First-principles data

[r2SCAN+U] ZnNiO2 [R-3m]: calculated Eg^dir = 2.33 eV
[r2SCAN meta-GGA] Fe₃NaO₂N₂ [P2₁]: net magnetic moment μ = 0.00 μB/atom
[r2SCAN meta-GGA] Sr2BN2(N3) [P-6m2]: net magnetic moment μ = 0.00 μB/atom
[r2SCAN meta-GGA] CrS [Cmcm]: net magnetic moment μ = 0.00 μB/atom
[HSE06 hybrid DFT] Cd₄CsS₄Br [P3m1]: net magnetic moment μ = 0.00 μB/atom
[r2SCAN+rVV10] MnCl₂·2H₂O [C2/m]: atomic volume = 12.5 Å³ per atom [lab value: volume 13.22 Å³/atom (diffraction)]
[r2SCAN+U] LiURuO6 [P-31c]: E_f = -2.24 eV per atom
[r2SCAN meta-GGA] ordered InAs₀.₂₅P₀.₇₅ [I-42m], gap: G0W0, wavelength: 589, thickness: 500: calculated Kane parameter Ep for the transition across the lowest direct bandgap = 13.61 eV
[HSE06+D3] ZnSbO₂F [P2₁]: E_f = -1.63 eV per atom
[r2SCAN meta-GGA] RuRe₃V₃Si [R3m]: shear elastic modulus = 152 GPa, Young's modulus E = 390 GPa
[r2SCAN+rVV10] TlAlSi2S6 [I4/mcm]: atomic volume = 25.8 Å³ per atom
[r2SCAN meta-GGA] CaPt6B3 [P-6m2]: atomic volume = 15.6 Å³ per atom
[r2SCAN+rVV10] CdCN2 [P-6m2]: net magnetic moment μ = 0.00 μB/atom
[r2SCAN meta-GGA] Ba4OSeI4 [I222]: calculated band-gap energy = 2.83 eV
[HSE06 hybrid DFT] SnPdI₆ [R3]: calculated band-gap energy = 0.34 eV
[RPBE against the same structure] NiTiSi [P-62m], compare: structure: RPBE energy above the lower-energy polymorph in the attempt's report = 38 meV per atom
[DFT (PBE)] MnV₂Ti [F-43m]: largest atomic magnetic moment = 0.67 μB, net magnetization = 0.00 T, absolute DOS spin polarization at EF = 0.0 %, lowest energy among non-FM spin configurations, referenced to FM = -8 meV per magnetic atom
[r2SCAN+rVV10] LaSbAs [Cmce]: E_f = -1.19 eV per atom
[r2SCANh] MoNiRbF₆ [F-43m]: largest atomic magnetic moment = 1.77 μB, net magnetization = 0.43 T, lowest energy among non-FM spin configurations, referenced to FM = 10 meV per magnetic atom
[HSE06 hybrid DFT] potassium pyrosulfate (K₂S₂O₇) [Imm2]: net magnetic moment μ = 0.00 μB/atom
[AFQMC on cohesion (with the RPA's size correction)] BeCN₂ [Cmc2₁]: E_coh (AFQMC) = 5.75 eV per atom, fraction of the cohesive energy due to electron correlation = 36 %
[DFT (PBEsol)] sodium metaborate (NaBO₂) [R-3c]: atomic volume = 10.9 Å³ per atom [lab value: volume 11.08 Å³/atom (diffraction)]
[r2SCAN meta-GGA] Ni₂ScGe₂ [I4/mmm]: E_f = -0.60 eV per atom
[r2SCAN+U] FeNiY₂O₆ [P2₁/c]: atomic volume = 11.0 Å³ per atom